Calculated properties

compound & symmetry & case & functional & remark & result & experiment \\
\hline
W3GeSi5 & C2 & (001) surface, 19.9 Å film & GGA-PBE & - & work function 4.46 eV & - \\
MgZnSe2 & P3m1 & (11-20) surface, 6.1 Å film & GGA-PBEsol & - & mean distance to the nearest neighbour 2.432 Å; distance between the film's outermost nuclei 4.488 Å; shortest distance between two atoms 2.365 Å & - \\
Si$_7$C$_3$Ge$_4$ & R3m & neutral V$_{\mathrm{Si}}$ (site 4 of 7), 42-atom cell, from the pure elements & DFT-LDA & doubtful: it includes the strain energy of another functional's geometry & formation energy 1.19 eV & - \\
Al$_2$Cu$_3$ & C2/m & (001) surface plane, 8.5 Å film & GGA-PBEsol & - & work function 4.42 eV & - \\
hexagonal close-packed rhenium & - & - & PW91 & - & density of states within about 0.2 eV of the Fermi level 0.816 states/eV per atom & - \\
CrSiTe3 & - & neutral Cr-on-Si antisite in a sheet, 30-atom cell & GGA-PBEsol & doubtful & ionization potential 4.97 eV & - \\
MoPI & P63mc & Se substituting for I, 25% Se & PBE+D3(BJ) & - & density of states within about 0.4 eV of the Fermi level 0.348 states/eV per atom & - \\
In$_3$Se$_2$S & Cm & - & PET-OMAD-S+D3(BJ) (machine-learned potential) & - & formation energy -0.48 eV/atom & - \\
Bi4SSeTe4 & C2/m & - & PET-OMAD-S+D3(BJ) (machine-learned potential) & - & volume 29.3 Å³/atom & - \\
Sn$_2$S$_3$Te & R$\bar{3}$m & neutral H$_{\mathrm{i}}$, 24-atom cell, from the pure elements & SevenNet-l3i5 (machine-learned potential) & - & formation energy 0.05 eV & - \\
Mo$_2$GeSi$_3$ & Amm2 & (010) surface plane, 6.8 Å film & PW91 & doubtful: it includes the strain energy of another functional's geometry & surface energy 1.98 J/m2 & - \\
Li$_2$Sb$_2$Se$_3$S & Pm & - & PW91 & - & volume 24.2 Å³/atom & - \\
Sn3SiGe4 & P-43m & - & PET-OMAD-S (machine-learned potential) & - & shear modulus (Hill average) 24.69 GPa; Young's modulus (Hill average) 64.34 GPa; energy of mixing from SiGe and SnGe in the F-43m structure 24.33 meV/atom; Poisson's ratio (Hill average) 0.303; Vickers hardness (empirical estimate) 3.728 GPa; longitudinal speed of sound in a polycrystal 4.066 km/s & - \\
Mg2BeCd2Te5 & R3m & (11-20) surface, 9.0 Å film & GGA-PBE & - & ionization potential 5.54 eV & - \\
Pd$_3$MgN$_3$F$_3$ & Pm & - & GGA-PBE & - & formation energy -0.36 eV/atom & - \\
ZrSnSe4 & C2/m & - & SevenNet-0 (machine-learned potential) & doubtful: it includes the strain energy of another functional's geometry & formation energy -0.83 eV/atom & - \\
CuNi & P$\bar{6}$m2 & Fe$_{\mathrm{Ni}}$, 1 in 18 & PET-OMat-S (machine-learned potential) & - & substitution energy 0.13 eV & - \\
NiPdPtFe$_3$ & Amm2 & (010) surface plane, 5.5 Å film & EAM (force field) & - & surface energy 2.03 J/m2 & - \\
BST 50/50 & P4mm & Pb$_{\mathrm{Sr}}$, 1 in 4 & r2SCAN+rVV10 & - & substitution energy 4.68 eV & - \\
Y$_3$Sc$_4$N$_7$ & C2/m & neutral F$_{\mathrm{i}}$, 42-atom cell, from the pure elements & r2SCAN+rVV10 & - & formation energy -0.69 eV & - \\
wurtzite ZnS & P63mc & - & DFT-LDA & - & calculated smallest direct gap 2.228 eV & band gap = 3.91 eV (2H, 2 K, gap at Gamma) \\
GaAlN2 & P3m1 & (11-20) surface, 7.9 Å film & GGA-PBE & - & calculated band gap 2.04 eV & - \\
iron palladium & R$\bar{3}$m & - & GGA-PBE & - & magnetic moment 1.59 μB/atom & Fe0.5Pd0.5 (alloy, Fm-3m): saturation moment per atom = 1.586 μB \\
CoVSi & F$\bar{4}$3m & (110) surface plane, 3.8 Å film & PET-OMat-S (machine-learned potential) & - & surface energy 2.41 J/m2 & - \\